AuPI3 (P-1) by r2SCAN+rVV10 → computed minimum vertical gap between the valence and conduction bands 0.67 eV, computed E_gap with SO coupling 0.41 eV
Rb2VBrCl6 (C2) by r2SCAN+rVV10 → computed minimum vertical gap between the valence and conduction bands 0.91 eV
BaPb(SO4)2 (Pmc2_1) by hybrid DFT (HSE06) → computed minimum vertical gap between the valence and conduction bands 6.17 eV, computed E_gap with SO coupling 5.35 eV, computed E_g^dir (with SOC) 5.44 eV
BaAgAlF6 (P312) by hybrid DFT (HSE06) → computed minimum vertical gap between the valence and conduction bands 5.10 eV, computed E_gap with SO coupling 4.97 eV, computed E_g^dir (with SOC) 4.99 eV
BaSrCdAs2 (Cmc2_1) by hybrid DFT (HSE06) → computed minimum vertical gap between the valence and conduction bands 1.25 eV, computed E_gap with SO coupling 1.20 eV
Cs2Na2USe4 (C2/m) by hybrid DFT (HSE06) → computed minimum vertical gap between the valence and conduction bands 2.62 eV
Cs2ThTe3 (C2/m) by hybrid DFT (HSE06) → computed minimum vertical gap between the valence and conduction bands 2.79 eV, computed E_gap with SO coupling 2.54 eV, computed E_g^dir (with SOC) 2.64 eV
C12H12NO2P (P21) by hybrid DFT (HSE06) → computed minimum vertical gap between the valence and conduction bands 4.94 eV, computed E_gap with SO coupling 4.92 eV
Ba5(BO3)3F (Pnma) by DFT (r2SCAN) → computed minimum vertical gap between the valence and conduction bands 4.63 eV [measured: optical gap = 5.3 eV (orthorhombic, Sr5(BO3)3F type, single crystal, 300 K, optical absorption)]
B2 calcium monotelluride by hybrid DFT (HSE06) → computed minimum vertical gap between the valence and conduction bands 0.37 eV, computed E_gap with SO coupling 0.36 eV, computed E_g^dir (with SOC) 0.36 eV [measured: CaTe (Fm-3m): optical gap = 4.1 eV]
NbBO4 (I-4) by hybrid DFT (HSE06) → computed minimum vertical gap between the valence and conduction bands 6.21 eV, computed E_gap with SO coupling 6.03 eV
Sr(OH)I·4H2O (P-1) by hybrid DFT (HSE06) → computed minimum vertical gap between the valence and conduction bands 4.62 eV, computed E_gap with SO coupling 4.46 eV, computed E_g^dir (with SOC) 4.46 eV
WMo2O8 (C2/m) by hybrid DFT (HSE06) → computed minimum vertical gap between the valence and conduction bands 0.55 eV
α-Fe2O3 (R-3c) by hybrid DFT (HSE06) → computed minimum vertical gap between the valence and conduction bands 3.43 eV [measured: smallest direct gap = 2.58 eV (corundum, photoelectrochemical spectral response)]
(H3O)C2O2Cl2F·5H2O (P-1) by hybrid DFT (HSE06) → computed minimum vertical gap between the valence and conduction bands 6.57 eV, computed E_gap with SO coupling 6.54 eV
Ba2YGaS5 (P-1) by hybrid DFT (HSE06) → computed minimum vertical gap between the valence and conduction bands 3.25 eV, computed E_gap with SO coupling 2.97 eV
RbAg2F5 (C2/c) by hybrid DFT (HSE06) → computed minimum vertical gap between the valence and conduction bands 2.54 eV
Cs3KAu6S5 (P31m) by hybrid DFT (HSE06) → computed minimum vertical gap between the valence and conduction bands 3.09 eV, computed E_gap with SO coupling 2.96 eV, computed E_g^dir (with SOC) 3.00 eV
Li3NdTm2Se6 (C2/m) by hybrid DFT (HSE06) (remark: 4f levels left out) → computed minimum vertical gap between the valence and conduction bands 2.91 eV
Y6WO12 (R-3) by GW (G0W0 from r2SCAN) → computed minimum vertical gap between the valence and conduction bands 5.26 eV, quasiparticle renormalization factor Z at the VBM 0.77, QP renormalization factor Z_CBM 0.79, computed E_gap with SO coupling 5.11 eV, computed E_g^dir (with SOC) 5.15 eV
tetragonal calcium wolframate by GW (G0W0 from r2SCAN) → computed minimum vertical gap between the valence and conduction bands 6.57 eV, quasiparticle renormalization factor Z at the VBM 0.77, QP renormalization factor Z_CBM 0.81, computed E_gap with SO coupling 6.53 eV, computed E_g^dir (with SOC) 6.53 eV
Rb2RuCl5 (P4/mmm) by hybrid DFT (HSE06) → computed minimum vertical gap between the valence and conduction bands 1.82 eV
KCuUS4 (P-1) by hybrid DFT (HSE06) → computed minimum vertical gap between the valence and conduction bands 1.51 eV
K2NaNpCl6 (P21/c) by r2SCAN+rVV10 → computed minimum vertical gap between the valence and conduction bands 1.90 eV, computed E_gap with SO coupling 1.75 eV
Tl2CeAg2Se4 (C2/m) by r2SCAN+rVV10 → computed minimum vertical gap between the valence and conduction bands 0.59 eV, computed E_gap with SO coupling 0.45 eV
Cs2SrCu2Cl6 (C2/m) by hybrid DFT (HSE06) → computed minimum vertical gap between the valence and conduction bands 4.30 eV, computed E_gap with SO coupling 4.19 eV
SrYAgCl6 (P-31c) by hybrid DFT (HSE06) → computed minimum vertical gap between the valence and conduction bands 5.37 eV, computed E_gap with SO coupling 5.29 eV
NiCoV4O12 (P1) by hybrid DFT (HSE06) → computed minimum vertical gap between the valence and conduction bands 3.26 eV
Rb6U2Mo4O21 (P-1) by DFT (r2SCAN) → computed minimum vertical gap between the valence and conduction bands 2.59 eV, computed E_gap with SO coupling 2.17 eV
K2GaAlSe4 (I-4) by hybrid DFT (HSE06) → computed minimum vertical gap between the valence and conduction bands 3.22 eV, computed E_gap with SO coupling 3.18 eV
CrBe2 (P63/mmc) by hybrid DFT (HSE06) → computed minimum vertical gap between the valence and conduction bands 1.25 eV
Tc2SbO6 (C2/c) by hybrid DFT (HSE06) → computed minimum vertical gap between the valence and conduction bands 0.62 eV